Computed values

CO₂ (space group P6₂22, no. 180)
functional: HSE06
calculated band gap: 8.67 eV

Ga₂CaTe₄ (space group Cccm, no. 66)
functional: LDA
remark: doubtful: it includes the strain energy of another functional's geometry
formation energy: -0.65 eV per atom

In₃Cu₁₂Fe (space group P4/mmm, no. 123), +3% uniaxial strain along [100]
functional: r2SCAN
magnetic moment: 0.18 μB per atom

NbCoNi2Si5 (space group Imm2)
functional: PET-OMat-S (machine-learned potential)
bulk modulus: 153 GPa

half-Heusler NiYSb, -0.8% biaxial strain in the (001) plane
functional: LDA
volume: 19.8 Å³ per atom
experiment: unstrained NiYSb (F-43m): volume 20.96 Å³/atom (diffraction)

NbAl₂LiO₆ (space group R3, no. 146)
functional: PBEsol
density: 4.383 g/cm³
mean distance to the nearest neighbour: 1.896 Å
lattice constant a: 4.967 Å
lattice constant c: 13.29 Å
mean distance from the Al site to its 3 nearest neighbours: 1.878 Å

WRuNi2 (space group I4/mmm)
functional: LDA
remark: doubtful: it includes the strain energy of another functional's geometry
formation energy: -0.04 eV per atom

RuMoSi (space group P-6m2, no. 187)
functional: PBEsol
elastic Debye temperature: 466.0 K

TaPd7 (space group I4/mmm), -1.5% biaxial strain in the (110) plane
functional: SevenNet-0 (machine-learned potential)
volume: 15.4 Å³ per atom

Mo4Ir2PtAg (space group Pmm2), +0.75% biaxial strain in the (001) plane
functional: r2SCAN
volume: 15.3 Å³ per atom

Ir₃Ti₄ (space group R-3, no. 148)
functional: r2SCAN
volume: 14.9 Å³ per atom

C₆H₁₃ClN₂ (space group Cmc2₁, no. 36), at 2 GPa
functional: r2SCAN+D4
remark: doubtful
hole mass (harmonic mean over directions): 5.799 m_e